Computed values

When the (1 0 0) CuNi surface [#12] (film thickness 16.2 Å) is calculated with vdW-DF-C09, the work function is 5.17 eV.
We ran PW91 on the (1 0 0) VTiO4 surface [#113] (film thickness 4.6 Å) and found that its work function is 5.10 eV.
When HfZrSi2O8 [I-4m2] is calculated with r²SCAN, the energy of formation is -3.44 eV per atom.
When a neutral missing Ti atom (site 3 of 3) in ordered Hf0.25Ti0.75Si [#6] (32-atom simulation cell) is calculated with GGA-PBEsol, the mean outward shift of the defect site's first shell of neighbours is -0.079 Å and the largest shift of a host atom is 0.121 Å.
When the (0 0 1) alpha-cristobalite SiO2 surface [#92] (film thickness 7.0 Å) is calculated with GGA-PBEsol, the mean distance to the nearest neighbour is 1.584 Å, the distance between the film's outermost nuclei is 6.076 Å and the shortest distance between two atoms is 1.520 Å.
When the (001) surface of PtGa [P213] (7.5 Å film) is calculated with vdW-DF, the density of states within about 0.2 eV of the Fermi level is 0.309 states/eV per atom.
When CdHgZnS3 [P3m1] is calculated with GGA-PBE, the lattice constant a is 4.088 Å and the lattice constant c is 10.09 Å.
We ran LAK on a Sb substitutional on Te in hexagonal MoTe2 (sublattice concentration 1/16) (remark: doubtful: it includes the strain energy of another functional's geometry) and found that its substitution energy is 1.35 eV.
When Pb3SnGe2P6 [P31m] is calculated with MACE-MPA-0 (machine-learned potential) (remark: doubtful: it includes the strain energy of another functional's geometry), the energy of formation is 0.10 eV per atom.
In the lab, MnBi2Te4 (R-3m) shows an ordered moment of 4.04 μB (for Mn, 10 K, neutron powder diffraction). We ran LDA on MnBi2Te4 [R-3m] and found that its largest spin moment on one atom is 4.083 μB.
Measurements on Al (Fm-3m) find a longitudinal speed of sound of 6.42 km/s (approximate), a transverse speed of sound of 3.04 km/s (298 K) and a Debye temperature of 390 K (fcc, calorimetric). When Al [#225] is calculated with EAM (force field), the longitudinal speed of sound in a polycrystal is 6.358 km/s, the transverse speed of sound in a polycrystal is 3.084 km/s and the elastic Debye temperature is 404.4 K.
We ran r2SCAN+rVV10 on the (11-20) Zr2Hf2C3N surface [#166] (film thickness 6.5 Å) and found that its work function is 3.20 eV.
We ran LDA on the (0001) Co2Ru surface [#164] (film thickness 6.1 Å) (remark: not the ground state) and found that its net moment is 0.79 μB per atom.
When a neutral Mo vacancy in a sheet of MoS2 (under +1.2% of biaxial strain in its plane, 36-atom cell) is calculated with GGA-PBEsol, the ionization potential is 5.70 eV.
We ran GGA-PBEsol on a neutral missing O atom (next to 1 Mg and 3 Ti) in Ti3Mg2O8 [#186] (26-atom cell, chemical potentials of the pure elements) and found that its defect formation energy is 6.26 eV.
We ran r²SCAN on the (1 1 0) rock-salt InSe surface [#225] (film thickness 8.4 Å) (remark: doubtful: it includes the strain energy of another functional's geometry) and found that its surface energy is 0.24 J/m².
When a 2D sheet of TiHf2S6 [#12] (1-layer) is calculated with HSE06, the computed smallest direct gap is 1.471 eV.
When GeSn2N4 [#11] is calculated with SCAN, the volume is 15.3 Å³ per atom.
We ran GGA-PBE on the (11-20) ordered AlP0.5As0.5 surface [#156] (film thickness 11.9 Å) and found that its electron affinity is 3.87 eV.
We ran GGA-PBE on a Sc substitutional on Nb in a sheet of WNbS4 (sublattice concentration 1/6) and found that its work function is 5.97 eV.
We ran GGA-PBEsol on the (10-10) surface of Ti4Al2CN [P-3m1] (13.0 Å film) and found that its mean distance to the nearest neighbour is 2.232 Å, its distance between the film's outermost nuclei is 11.81 Å and its shortest distance between two atoms is 2.001 Å.
When HfZr4O10 [I4/m] is calculated with r²SCAN, the mean electron mass is 0.87 electron masses.
We ran PBE+D3(BJ) on ordered GaTe0.5Se0.25S0.25 [#156] and found that its shear modulus (Hill average) is 17.72 GPa, its Young's modulus (Hill average) is 44.40 GPa, its elastic constant C11 is 81.29 GPa and its elastic constant C12 is 20.85 GPa.
When Al2Ga2SiO8 [#8] is calculated with SevenNet-0+D3(BJ) (machine-learned potential), the energy of formation is -2.56 eV per atom.
We ran GGA-PBE on a S substitutional on F (1-fold site) in AlTlF4 [#140] (sublattice concentration 1/16) (remark: doubtful) and found that its net spin moment of the cell is 0.999 μB.
We ran GGA-PBE on the (11-20) Ba2PCl surface [#166] (film thickness 4.6 Å) (remark: doubtful: it includes the strain energy of another functional's geometry) and found that its surface energy is 0.53 J/m².
When a neutral O interstitial defect in NiCoB [#46] (24-atom simulation cell) is calculated with GGA-PBEsol, the density of states within about 0.4 eV of the Fermi level is 0.850 states/eV per atom, the spin polarisation near the Fermi level is -9.55 %, the net spin moment of the cell is 1.827 μB and the largest spin moment on one atom is 0.301 μB.
When a 2D sheet of ordered CrBr0.5Cl2.5 is calculated with HSEsol (remark: doubtful: it includes the strain energy of another functional's geometry), the energy of mixing from CrBr3 and CrCl3 as such sheets is 2.364 meV/atom.
We ran PW91 on the (0001) surface of beta-Ge3N4 [P63/m] (7.7 Å film) and found that its ionization potential is 5.99 eV.
We ran GGA-PBE on a neutral missing Se atom (next to 1 Bi and 2 Sb) in a sheet of BiSbSe2Te (20-atom simulation cell) (remark: doubtful) and found that its ionization potential is 4.91 eV.
When Ni3CoHf6Si6 [#8] is calculated with GGA-PBEsol, the density of states within about 0.4 eV of the Fermi level is 0.552 states/eV per atom and the energy of mixing from Hf3Co2Si3 and Hf3Ni2Si3 in the Cmcm structure is 1.747 meV/atom.
When CdTeMoO6 [#113] is calculated with LDA, the mean electron mass is 1.56 electron masses.